DFT results

When orthorhombic Ti4ZrPb5O15 (Cmm2, #35) is calculated with DFT (r2SCAN), the cell volume per atom is 13 Å^3/atom. When orthorhombic Sn3Pt2NiHf3 (Imm2, #44) is calculated with DFT (r2SCAN), the cell volume per atom is 20 Å^3/atom. When hexagonal Pd4SrB (P6/mmm, #191) is calculated with DFT (r2SCAN), the cell volume per atom is 17 Å^3/atom. When Li2Ga2C3 (P-3m1) is calculated with r2SCAN+rVV10, the cell volume per atom is 14 Å^3/atom. We ran r2SCAN+rVV10 on ScTe (P4/nmm) (no spin) and found that its cell volume per atom is 25 Å^3/atom. In the lab, ScTe (P63/mmc) shows a volume of 24.71 Å³/atom (293 K, diffraction). When Mo3Sb (Pm-3n) is calculated with DFT (r2SCAN), the cell volume per atom is 16 Å^3/atom. When triclinic NiFeMn2B4 (P-1, #2) is calculated with DFT (r2SCAN), the cell volume per atom is 8 Å^3/atom. We ran r2SCAN+rVV10 on rhombohedral ZrIn4Se2S6 (R3m, #160) and found that its cell volume per atom is 24 Å^3/atom. We ran r2SCAN+rVV10 on Sr2PtO3 (Ama2) and found that its cell volume per atom is 16 Å^3/atom. We ran hybrid DFT (HSE06) on CuBe4Te3SeI (P1) and found that its cell volume per atom is 22 Å^3/atom. We ran r2SCAN+rVV10 on monoclinic AuCsTeSe2 (C2/m, #12) and found that its cell volume per atom is 33 Å^3/atom. We ran DFT (r2SCAN) on Cs3K2Sr2Ta2O8F3 (C2/m) and found that its cell volume per atom is 24 Å^3/atom. When cubic Pd3CaN (Pm-3m, #221) is calculated with DFT (r2SCAN), the cell volume per atom is 15 Å^3/atom. We ran r2SCAN+rVV10 on trigonal Cd16Te (P3, #143) (without spin polarization) and found that its cell volume per atom is 24 Å^3/atom. When ZrCuSiAs (P4/nmm) is calculated with DFT (r2SCAN), the cell volume per atom is 16 Å^3/atom. When triclinic Hf7Al15BeAsO40 (P1, #1) is calculated with r2SCAN0, the cell volume per atom is 11 Å^3/atom. We ran DFT (r2SCAN) on monoclinic WBa4N4 (C2/c, #15) and found that its cell volume per atom is 23 Å^3/atom. We ran r2SCAN+U on tetragonal ReCu3Ba4O12 (I4/mmm, #139) and found that its cell volume per atom is 13 Å^3/atom. When HgCd(OH)2F2 (P21) is calculated with HSE06+D3, the cell volume per atom is 12 Å^3/atom. We ran r2SCAN0 on matlockite-type NdOCl and found that its cell volume per atom is 18 Å^3/atom. In the lab, NdOCl (P4/nmm) shows a volume of 18.25 Å³/atom (diffraction). We ran r2SCAN+rVV10 on monoclinic SnRbCl3 (P2_1, #4) and found that its cell volume per atom is 30 Å^3/atom. We ran r2SCAN+U on monoclinic FeK2GeSi2O9 (P2_1/m, #11) and found that its cell volume per atom is 13 Å^3/atom. When CoRhGe2 (Pmc21) is calculated with DFT (r2SCAN), the cell volume per atom is 14 Å^3/atom. When triclinic Sn15TcGe31Si16O (P1, #1) is calculated with HSEsol, the cell volume per atom is 24 Å^3/atom. When RbZnSb (P4/nmm) is calculated with r2SCAN+rVV10, the cell volume per atom is 30 Å^3/atom. We ran DFT (r2SCAN) on monoclinic Cu2SiS3 (Cc, #9) and found that its cell volume per atom is 17 Å^3/atom. We ran DFT (r2SCAN) on SmMgSb (I4/mmm) and found that its cell volume per atom is 26 Å^3/atom. When rhombohedral NaBO2 (R-3c, #167) is calculated with DFT (r2SCAN), the cell volume per atom is 11 Å^3/atom. When it is measured, the volume is 11.08 Å³/atom (diffraction). When Ta5W17GeSb (I4/mmm) is calculated with DFT (r2SCAN), the cell volume per atom is 17 Å^3/atom. We ran r2SCAN+rVV10 on monoclinic Bi10YPbOSe8 (Cm, #8) and found that its cell volume per atom is 30 Å^3/atom. We ran DFT (r2SCAN) on cubic Zr3GeO8 (P-43m, #215) and found that its cell volume per atom is 11 Å^3/atom. Experimentally, Zr3GeO8 (I-42m) has a volume of 10.91 Å³/atom (diffraction). When orthorhombic AlCoSm (Pnma, #62) is calculated with DFT (r2SCAN), the cell volume per atom is 19 Å^3/atom.